Within r2SCAN meta-GGA, Co2MnGe (P4/mmm) is found to have a shear modulus of 104 GPa and a Young modulus of 267 GPa. YPaO₄ (I4₁/amd, tetragonal) was studied in r2SCAN meta-GGA, where its shear modulus equals 88.1 GPa and its Young modulus equals 232 GPa. Within r2SCAN+rVV10, Cu2GeSeS2 (Cc) is found to have a shear modulus of 34 GPa and a Young modulus of 90 GPa. Zr₅Si₃N (P6₃/mcm, hexagonal) was studied in r2SCAN meta-GGA, where its shear modulus equals 109 GPa and its Young modulus equals 265 GPa. HfAl₂Ge (I4̄m2, tetragonal) was studied in r2SCAN+rVV10, where its shear modulus equals 79 GPa and its Young modulus equals 192 GPa. CuHg₂Te₃ (Imm2, orthorhombic) was studied in r2SCAN meta-GGA, where its shear modulus equals 13 GPa and its Young modulus equals 35 GPa. Within r2SCAN meta-GGA, tetragonal PrVO₄ (I4₁/amd, tetragonal) is found to have a shear modulus of 40 GPa and a Young modulus of 109 GPa. Co₁₃Ga₃ (Amm2, orthorhombic) was studied in r2SCAN meta-GGA, where its shear modulus equals 79 GPa and its Young modulus equals 208 GPa. SrCd₄Ge₂ (Cmmm, orthorhombic) was studied in r2SCAN meta-GGA, where its shear modulus equals 21 GPa and its Young modulus equals 57 GPa. La₄Pt₃Te (Cmcm, orthorhombic) was studied in r2SCAN meta-GGA, where its shear modulus equals 24 GPa and its Young modulus equals 65 GPa. MgCd₄Se₅ (P3m1, trigonal) was studied in r2SCAN meta-GGA, where its shear modulus equals 15 GPa and its Young modulus equals 42 GPa. Cu₂HgSnS₄ (I4̄, tetragonal) was studied in r2SCAN+rVV10, where its shear modulus equals 24 GPa and its Young modulus equals 65 GPa. LaPd₂Au₄ (I4/mmm, tetragonal) was studied in r2SCAN meta-GGA, where its shear modulus equals 35 GPa and its Young modulus equals 97 GPa. Within r2SCAN meta-GGA, AuSn₇Ge₁₆O₄₈ (C2, monoclinic) is found to have a shear modulus of 50 GPa and a Young modulus of 123 GPa. Within r2SCAN+rVV10, GdAsTe (Pnma) is found to have a shear modulus of 47 GPa and a Young modulus of 116 GPa. Within r2SCAN+rVV10, Au₂TlSb₂ (C2/m, monoclinic) is found to have a shear modulus of 21 GPa and a Young modulus of 55 GPa. Within r2SCAN+rVV10, CaTeF₆ (Fm3̄m, cubic) is found to have a shear modulus of 22 GPa and a Young modulus of 58 GPa. Hf₃AlN (Cmcm, orthorhombic) was studied in r2SCAN meta-GGA, where its shear modulus equals 107 GPa and its Young modulus equals 264 GPa. As measured, Hf3AlN (phase not stated) has a shear modulus of 100 GPa (ceramic) and a Young's modulus of 246 GPa (ceramic). AgHg₂InTe₄ (I4̄2m, tetragonal) was studied in r2SCAN meta-GGA, where its shear modulus equals 14 GPa and its Young modulus equals 37 GPa. C40 NbSi₂ was studied in r2SCAN meta-GGA, where its shear modulus equals 152 GPa and its Young modulus equals 358 GPa. Measurements on it find a shear modulus of 153.2 GPa (single crystal, resonant ultrasound spectroscopy) and a Young's modulus of 362 GPa. wittichenite BiCu₃S₃ was studied in r2SCAN meta-GGA, where its shear modulus equals 14 GPa and its Young modulus equals 39 GPa. W₃₁Cd (Fm3̄m, cubic) was studied in DFT-LDA, where its shear modulus equals 150 GPa and its Young modulus equals 390 GPa. Within r2SCAN+rVV10, TlTeS (P1, triclinic) is found to have a shear modulus of 11 GPa and a Young modulus of 28 GPa. Within r2SCAN+rVV10, CO (Pnma, orthorhombic) is found to have a shear modulus of 2 GPa and a Young modulus of 5 GPa. CeNiCuGe₂ (P4/nmm, tetragonal) was studied in r2SCAN meta-GGA, where its shear modulus equals 61 GPa and its Young modulus equals 154 GPa. Within r2SCAN meta-GGA, MgVO₃ (P1̄, triclinic) is found to have a shear modulus of 89 GPa and a Young modulus of 228 GPa. Pd was studied in DFT (PBEsol), where its shear modulus equals 51 GPa and its Young modulus equals 141 GPa. When it is measured, the shear modulus is 46.15 GPa (cubic, 298 K) and the Young's modulus is 117 GPa (cold worked). Within r2SCAN+rVV10, La2AlGe2 (C2/c) is found to have a shear modulus of 45 GPa and a Young modulus of 113 GPa. Within DFT (PBEsol), Co₂ZnSi (P4/mmm, tetragonal) is found to have a shear modulus of 94 GPa and a Young modulus of 246 GPa. Mn₂ZnN (Cmcm, orthorhombic) was studied in r2SCAN meta-GGA, where its shear modulus equals 76 GPa and its Young modulus equals 184 GPa. Within r2SCAN meta-GGA, NaTbO₂ (I4₁/amd, tetragonal) is found to have a shear modulus of 62 GPa and a Young modulus of 156 GPa. Within r2SCAN meta-GGA, Mg7WBe8Si16P32 (I-4) is found to have a shear modulus of 52 GPa and a Young modulus of 130 GPa.